vdW-DF gives K2PtH6 (Fm-3m) a VRH Poisson's ratio of 0.267, a polycrystalline longitudinal elastic wave velocity v$_l$ of 3.019 km s⁻¹, a S-wave velocity of the polycrystalline material of 1.703 km s⁻¹ and a Debye temperature derived from elastic moduli of 225.3 K.
PET-MAD-S 1.6 (machine-learned potential) predicts that δ-AuSn (#194) (-4.5% biaxial strain in the (11-20) plane) (remark: without LO-TO splitting) has a highest optical phonon frequency at Γ of 204 cm-1.
MACE-MPA-0 (machine-learned potential) predicts that Rb$_2$TeCl$_3$Br$_3$ (#160) has an atomic volume of 36 Å^3/atom.
PBE gives KLaSn2O6 (Amm2) (-1% biaxial strain in the (010) plane) an atomic volume of 14 Å^3/atom.
HSE06 predicts that YScB2S6 (R-3) has a theoretical smallest direct gap of 3.180 eV.
PBEsol predicts that RbSbF6 (R-3) has a CBM effective mass of 0.85 mₑ.
PBE+D3(BJ) predicts that Au$_3$Ag$_4$In$_5$ (#156) has a DOS within ~0.4 eV of E$_F$ of 0.341 states/eV per atom.
LDA gives CsBr$_2$F (#123) a theoretical smallest direct gap of 1.687 eV.
PBE gives GeSiO$_4$ (#5) (-1.5% uniaxial strain along [100]) an atomic volume of 16 Å^3/atom.
PBEsol gives Pt$_8$GeSi$_7$ (#6) (-2.25% biaxial strain in the (010) plane, other dimensions held) a DOS within ~0.4 eV of E$_F$ of 0.229 states/eV per atom, an elastic strain energy of 21.55 meV/atom and a ⟨σ$_∥$⟩ (tension positive) of -10.48 GPa.
PBEsol gives hexagonal close-packed Re an atomic volume of 15 Å^3/atom. In the lab, Re (P63/mmc) shows a volume of 14.71 Å³/atom (diffraction).
revPBE predicts that NaCl-type NaBr has an enthalpy of formation of -1.7 eV per atom. As measured, it has a formation enthalpy of -361 kJ/mol, or -1.87 eV/atom (cubic, 298 K).
PBE gives SrPbZr$_2$O$_6$ (#25) an enthalpy of formation of -2.9 eV per atom.
GW (G0W0 from PBEsol) predicts that Ga$_3$PAs$_2$ (#44) has a theoretical band gap of 1.7 eV.
PBE predicts that Ba$_3$Ti$_2$SnO$_9$ (#65) (+3.38% shear strain between [010] and [100]) (remark: doubtful) has a CBM effective mass of 1.50 mₑ.
LDA predicts that Cs2LiSbBr6 (Amm2) (remark: doubtful: it includes the strain energy of another functional's geometry) has an enthalpy of formation of -1.5 eV per atom.